crystal; space group; case; functional; remark; result; experiment
Li3Al2; R-3m; -; SCAN; -; volume 16.1 A^3/atom; -
zincblende CuCl; F-43m; -; r2SCAN0; -; ΔE_f -0.78 eV atom⁻¹; formation enthalpy -0.711 eV/atom (nantokite, 298 K)
MoSi2-type OsAl2; -; -; r2SCAN meta-GGA; -; "lattice constant a 3.157 Å; unit cell dimension c 8.310 Å"; a = 3.162, c = 8.302 Å (MoSi2 type)
Pr2Te4O11; C2/c; -; BLYP; -; ΔE_f -1.80 eV atom⁻¹; -
K3Cu3Th2S7; Cmcm; -; r2SCANh; -; computed smallest direct band-gap energy E_g,dir 2.28 eV; optical gap 2.49 eV (at an unstated temperature, by optical spectroscopy)
gray Se; -; -; HSE06 hybrid DFT; -; ion-clamped dielectric constant 5.34; electronic permittivity 11.6 (gray (trigonal), along c, high frequency)
ScAg2; I4/mmm; -; DFT (PBEsol); -; volume 18.0 A^3/atom; -
monoclinic MgWO4; -; -; SCAN; -; computed smallest direct band-gap energy E_g,dir 3.88 eV; band gap 4.06 eV (wolframite, monoclinic)
C15 TaCo2; Fd-3m; -; OFR2; -; spin magnetic moment μ_S on the cobalt atom 0.38 μB; -
LaRu4P12; Im-3; -; revTPSS; -; bulk modulus B_0 173 GPa; bulk modulus 172 GPa (powder, high-pressure synchrotron XRD)
monazite-(Nd) (NdPO4); -; -; rev-vdW-DF2; -; volume 12.3 A^3/atom; volume 12.14 Å³/atom (diffraction)
RbCuZrS3; Cmcm; -; DFT (PBE); -; volume 23.2 A^3/atom; -
CeCoIn5; P4/mmm; -; BLYP; in its own antiferromagnetic order; net spin moment 0.00 μ_B/atom; -
RbSb; P2_12_12_1; structure from r2SCAN with the rVV10 vdW correction; r2SCANh; -; computed smallest direct band-gap energy E_g,dir 1.27 eV; band gap 0.88 eV
Cs3Cu2I5; Pnma; -; r2SCANh; -; computed smallest direct band-gap energy E_g,dir 3.66 eV; optical gap 4.25 eV (as the lowest-energy peak, at 10 K, by photoluminescence excitation spectroscopy, on a single crystal)
Sm4GaSbS9; Aea2; -; MS2; -; volume 22.6 A^3/atom; volume 22.52 Å³/atom (293 K, diffraction)
tetragonal Na3SbS4; P-421c; -; RPBE; -; volume 26.1 A^3/atom; volume 23.39 Å³/atom (diffraction)
Er2CdS4; Fd-3m; r2SCAN-optimized structure; PBEsol with ACBN0's U's; 4f levels left out; computed bandgap energy 2.38 eV; optical gap 1.8 eV (spinel, approximate, optical absorption)
BaB6; Pm-3m; -; r2SCAN meta-GGA; -; lattice constant a 4.267 Å; a = 4.268 Å (cubic hexaboride)
Nb2SnC MAX phase; P6_3/mmc; -; r2SCAN meta-GGA; -; "lattice constant a 3.265 Å; unit cell dimension c 13.789 Å"; a = 3.227, c = 13.874 Å (synchrotron powder X-ray diffraction)
Cu2ZnSiS4; Pmn2_1; -; vdW-DF3-opt2; -; "lattice constant a 7.325 Å; unit cell dimension b 6.415 Å; unit cell dimension c 6.134 Å"; a = 7.437, b = 6.4, c = 6.139 Å (296 K, diffraction, on the paper's own axes)
Cs2AgSbCl6 double perovskite; Fm-3m; -; DFT (PBE); -; ΔE_f -1.34 eV atom⁻¹; -
CsTmZnTe3; Cmcm; structure from r2SCAN with the rVV10 vdW correction; DD-RSH-CAM; 4f levels left out; computed smallest direct band-gap energy E_g,dir 2.52 eV; -
PdTe2; P-3m1; -; revPBE+D3; -; ΔE_f -0.35 eV atom⁻¹; formation enthalpy -75.75 kJ/mol (298.15 K, solution calorimetry)